DFT results

formula & symmetry & system & theory & remark & result & expt. \\
\hline
SrMgHfZrO6 & Pmm2, #25 & 8 GPa & PBEsol & - & d_max from Mg to its first coordination shell 2.075 Å; volume change -5.178 % & - \\
In2Ga2PSb3 & R3m & - & PET-OMAD-S (machine-learned potential) & - & min. optical phonon freq. at Γ (imag. as negative) 28.25 cm^-1 & - \\
Pb3ZrTi2O9 & Cmmm & - & r2SCAN+rVV10 & without LO-TO splitting & top zone-centre optical mode 815 cm^-1 & - \\
Tl4O3 & - & two-dimensional crystal, strained +2% along both in-plane axes & vdW-DF-cx & - & E_vac − E_VBM 4.6 eV & - \\
V4Ir7Si2 & Pbam, #55 & - & PBE & - & largest local magnetic moment (spin contribution) 0.900 μB & - \\
Cs2FCl & P4/mbm, #127 & - & HSE06@PBE & - & calculated energy band gap 6.3 eV & - \\
VPtTe4 & P2/m, #10 & - & PBE & - & electronic density of states near the Fermi level (within about 0.2 eV) 0.563 states/eV per atom; spin polarisation near the Fermi level 43.49 %; largest local magnetic moment (spin contribution) 2.069 μB & - \\
AuNiO2 & P6_3/mmc, #194 & +3% strain along the [1-100] axis, no transverse cell relaxation & LDA & - & magnetic moment 0.1 Bohr magnetons per atom & - \\
Ga6Te3Se2S & - & two-dimensional crystal, +3% uniaxial strain along the shortest lattice vector & r2SCAN & doubtful & E_vac − E_VBM 5.8 eV & - \\
Fe3Co6GeSi2 & P-3m1, #164 & - & PBE & - & electronic density of states near the Fermi level (within about 0.4 eV) 0.626 states/eV per atom; spin polarisation near the Fermi level -40.35 %; largest local magnetic moment (spin contribution) 2.969 μB & - \\
IrPdGeSi & Pm & -1.2% biaxial strain in the (100) plane & LDA & - & volume 14 Å³ per atom & - \\
rutile TiO2 & P42/mnm & - & PBE & - & volume 11 Å³ per atom & volume = 10.39 Å³/atom (300 K, diffraction) \\
Sn2SSe & R-3m & -1.5% biaxial strain in the (11-20) plane & PET-OMat-S (machine-learned potential) & - & energy relative to the unstrained structure 3.088 meV atom⁻¹; mean in-plane stress (negative in compression) -1.298 GPa & - \\
Mg2TiHfO6 & R3, #146 & - & GW (G0W0 from PBEsol) & - & calculated minimum direct band gap 6.133 eV & - \\
hafnium monosilicide & Cmmm, #65 & - & TPSS & - & formation energy per atom -0.5 eV/atom & HfSi (Pnma): formation enthalpy = -34 kcal/mol (298 K, listed as formation energy) \\
ZrSiC2 & R3m, #160 & - & PBE & without LO-TO splitting & top zone-centre optical mode 749 cm^-1 & - \\
InAlB2P4 & R3m, #160 & - & PET-MAD-S 1.6 (machine-learned potential) & - & volume 17 Å³ per atom & - \\
tungsten phosphide & P-6m2, #187 & biaxially strained by +1.5% in the (0001) plane & TPSS & - & electronic density of states near the Fermi level (within about 0.2 eV) 0.422 states/eV per atom; Fermi velocity averaged over the Fermi surface 6.339 10⁵ m/s & - \\
spinel cadmium indate & Fd-3m, #227 & biaxially strained by -1% in the (110) plane & RPBE & - & calculated minimum direct band gap 0.937 eV & - \\
MgZnSnGeO6 & R3, #146 & 2 GPa & RPBE & - & hole effective mass (harmonic mean over directions) 2.381 mₑ & - \\
Mo3Ru3Al5 & Cm & -1.2% biaxial strain in the (001) plane & PBEsol & - & volume 14 Å³ per atom & - \\
hafnium ditelluride & - & two-dimensional crystal & PBEsol & doubtful & electronic density of states near the Fermi level (within about 0.2 eV) 0.299 states/eV per atom & - \\
CrNbS4 & P-6m2, #187 & - & rVV10 & doubtful & D_calc 4.108 g/cc; average nearest-neighbor distance ⟨d_NN⟩ 2.417 Å; length of lattice vector a 3.241 Å; lattice parameter c 12.14 Å; mean bond length between the S site and its 3 nearest neighbours 2.417 Å & - \\
Y2AsTe2S & P-3m1, #164 & - & r2SCAN & - & formation energy per atom -1.1 eV/atom & - \\
potassium trisulfide & Pnma, #62 & - & PBE & - & electron band mass 0.71 mₑ & - \\
NiAs-type manganese telluride & - & alternating spin-up and spin-down (10-10) planes & PBEsol & - & volume 23 Å³ per atom & MnTe (P63/mmc): volume = 24.89 Å³/atom (diffraction) \\
AuCuSn2 & P3m1, #156 & under uniaxial strain of -2% in the [0001] direction & LDA & - & electronic density of states near the Fermi level (within about 0.4 eV) 0.320 states/eV per atom; applied uniaxial stress (σ > 0 for tension) -3.586 GPa & - \\
Sc2Ru3Ni3C2 & P-4m2, #115 & biaxially strained by +1% in the (001) plane & r2SCAN & - & electronic density of states near the Fermi level (within about 0.2 eV) 0.613 states/eV per atom; energy relative to the unstrained structure 3.000 meV atom⁻¹; mean in-plane stress (negative in compression) 3.839 GPa & - \\
SnO & Pmn21 & - & r2SCAN & doubtful: it includes the strain energy of another functional's geometry & energy relative to the P4/nmm phase 75.77 meV atom⁻¹ & - \\
PdAg4Cd2In & R-3m, #166 & - & PBEsol & - & calculated energy band gap 0.0 eV & - \\
Re4S5Te3 & Pm & - & LDA & doubtful: it includes the strain energy of another functional's geometry & formation energy per atom -0.3 eV/atom & - \\
CdMg4S3Se2 & R3m, #160 & - & r2SCAN & - & static dielectric constant κ 7 & - \\